Calculated properties

1. AgGaSSe, two-dimensional structure: HSEsol calculated bandgap energy 0.00 eV
2. MoSSe (space group #186): r²SCAN calculated bandgap energy 0.79 eV; vs expt.: MoSSe (Janus 1H monolayer, P3m1): optical gap 1.75 eV (monolayer, 77 K, photoluminescence)
3. Ga6Al2NP7 (space group #6), +1.6% biaxial strain in the (100) plane, other dimensions held: HSE06@PBE calculated bandgap energy 1.39 eV
4. β-InSe (space group #194), +0.5% biaxial strain in the (0001) plane: optB86b-vdW calculated bandgap energy 0.20 eV; vs expt.: InSe (P63/mmc): band gap 1.34 eV (as the energy of the lowest free exciton, at 17 K, by optical absorption, on a single crystal)
5. SnPtS2Se2 (space group #10): HSE06@PBE calculated bandgap energy 0.75 eV
6. MgCdSn2O6 (space group #146), +1% biaxial strain in the (0001) plane: PBE calculated bandgap energy 1.61 eV
7. TaNbO5 (space group I4mm): revTPSS calculated bandgap energy 1.37 eV
8. In2GaAs3 (space group #9): HSEsol calculated bandgap energy 0.27 eV
9. alpha-LiAlO2 (space group R-3m): GW (G0W0@PBE) calculated bandgap energy 8.93 eV
10. AgBi2S3Br (space group #11), +2.4% uniaxial strain along [100], other dimensions held: LDA calculated bandgap energy 0.39 eV
11. ZrTiO4 (space group #115): revTPSS calculated bandgap energy 2.45 eV; vs expt.: ZrTiO4 (alloy, Pbcn): band gap 3.65 eV (diffuse reflectance at room temperature)
12. rock-salt NaF (space group Fm-3m), at 4 GPa: GW (G0W0@PBE) calculated bandgap energy 11.38 eV; vs expt.: NaF (Fm-3m) at ambient pressure: band gap 11.5 eV
13. Li2NbOsS6 (space group R-3): rSCAN calculated bandgap energy 0.00 eV
14. SnMoSe4 (space group #10): HSE06 calculated bandgap energy 0.00 eV
15. Ge2HfSiN4O2 (space group P1): HSE06@PBE calculated bandgap energy 4.26 eV
16. 2H-WSe2 (space group #194): PBEsol calculated bandgap energy 0.95 eV; vs expt.: band gap 1.2 eV (2H, bulk, indirect)
17. wurtzite AlAs (space group #186), +3% biaxial strain in the (0001) plane: HSE06@PBE calculated bandgap energy 1.74 eV; vs expt.: unstrained AlAs (F-43m): band gap 2.17 eV (298 K)
18. Ni8Ge3Si5 (space group #6), -1.5% biaxial strain in the (001) plane: LDA calculated bandgap energy 0.00 eV
19. Mg2Cd3HgTe6 (space group #8), +3% biaxial strain in the (100) plane, other dimensions held: LDA calculated bandgap energy 0.48 eV
20. Rb3Bi (space group #225), at 2 GPa: r²SCAN calculated bandgap energy 0.93 eV
21. B1 ZrN, +3% uniaxial strain along [111]: PBE calculated bandgap energy 0.00 eV; vs expt.: unstrained ZrN (Fm-3m): band gap 0 eV (a metal, no gap)
22. K2SrNiN6O12 (space group Fm-3), at 3 GPa: r²SCAN calculated bandgap energy 1.65 eV
23. h-BN (space group #194): HSE06@PBE calculated bandgap energy 4.82 eV; vs expt.: band gap 6.0 eV (hexagonal (α-BN), approximate)
24. HfTi3O8 (space group #21), at 16 GPa: GW (G0W0@PBEsol) calculated bandgap energy 3.77 eV
25. InSb, -0.8% uniaxial strain along [111]: PBEsol calculated bandgap energy 0.00 eV; vs expt.: unstrained InSb (ZnS type, F-43m): band gap 0.17 eV (298 K)
26. SiGe5N8 (space group #6), +1.5% biaxial strain in the (001) plane: LDA calculated bandgap energy 2.42 eV
27. Ti3NbN4 (space group #139), +1% biaxial strain in the (110) plane, other dimensions held: PBE calculated bandgap energy 0.00 eV
28. ZnIn2Te4 (space group I-4), +1% biaxial strain in the (001) plane: HSE06@PBE calculated bandgap energy 1.65 eV; vs expt.: unstrained ZnIn2Te4 (I-4): band gap 1.4 eV (roughly, a direct gap, at an unstated temperature, by optical absorption)
29. GaAlAs2 (space group #10): SCAN calculated bandgap energy 0.29 eV
30. Li8SnO6 (space group #148): PBE calculated bandgap energy 3.85 eV
31. FeAl2F9 (space group #164), -1% biaxial strain in the (0001) plane: PBE calculated bandgap energy 1.93 eV
32. stannite-type Cu2ZnSnSe4, +0.5% biaxial strain in the (100) plane: PBE calculated bandgap energy 0.00 eV; vs expt.: unstrained Cu2ZnSnSe4 (kesterite, I-4): band gap 1.05 eV (300 K, direct)